DFT results

compound & symmetry & system & experiment & theory & remark & result \\
\hline
GeSiW(110) surface & No. 107 & 13.8 Å slab & - & rev-vdW-DF2 & - & DOS within ~0.2 eV of EF 0.570 states/eV per atom \\
CdI2-type iron(II) bromide & - & 2D slab, 3 ML & - & rev-vdW-DF2 & - & DOS within ~0.2 eV of EF 0.938 states/eV per atom; spin polarization near EF -100 %; maximum spin magnetic moment on a single atom 3.452 μB \\
Cu2P2Zr(0001) surface & No. 164 & 18.3 Å slab & - & LDA (VWN) & - & DOS within ~0.2 eV of EF 0.167 states/eV per atom \\
C54-titanium disilicide(100) surface & - & 5.9 Å slab & - & LDA & - & DOS within ~0.2 eV of EF 0.709 states/eV per atom \\
MnPtSb & F-43m & - & ordered moment 4.02 μB (for Mn, XMCD sum rules) & PBE & - & DOS within ~0.2 eV of EF 0.304 states/eV per atom; ⟨vF⟩ 7.070 10⁵ m/s; spin polarization near EF 65.65 %; maximum spin magnetic moment on a single atom 3.875 μB \\
Hf5Sc(10-10) surface & No. 189 & 9.5 Å slab & - & PBEsol & - & DOS within ~0.2 eV of EF 0.944 states/eV per atom \\
niobium nitride (NbN) & - & (10-10) slab, thickness ≈ 8 Å & - & rev-vdW-DF2 & - & DOS within ~0.2 eV of EF 0.475 states/eV per atom \\
CNNbV(11-20) surface & No. 156 & 8.7 Å slab & - & PBE & - & DOS within ~0.2 eV of EF 0.687 states/eV per atom \\
FeB-type HfSi & Pnma & (100) surface, 3.4 Å film & - & PBEsol & - & DOS within ~0.2 eV of EF 0.884 states/eV per atom \\
iron(III) niobate (FeNbO4) & No. 65 & - & - & PBEsol & not the ground state; doubtful & DOS within ~0.2 eV of EF 0.282 states/eV per atom; spin polarization near EF -27.42 % \\
AsFeSb(100) surface & No. 31 & 4.5 Å slab & - & PBE & doubtful & DOS within ~0.2 eV of EF 1.242 states/eV per atom \\
CeP2Rh2 & No. 129 & - & - & MS2 & - & DOS within ~0.2 eV of EF 0.749 states/eV per atom \\
AgAl(10-10) surface & No. 164 & 7.7 Å slab & - & PBE & doubtful & DOS within ~0.2 eV of EF 0.308 states/eV per atom \\
FeB4 & Pnnm & (010) surface, 5.3 Å film & - & PBEsol & doubtful & DOS within ~0.2 eV of EF 0.478 states/eV per atom \\
indium bismuthide (InBi) & No. 129 & (001)-oriented surface, 15.0 Å slab & - & LDA & doubtful & DOS within ~0.2 eV of EF 0.336 states/eV per atom \\
delta-titanium hydride(110) surface & - & 10.8 Å slab & - & PBEsol & - & DOS within ~0.2 eV of EF 0.531 states/eV per atom \\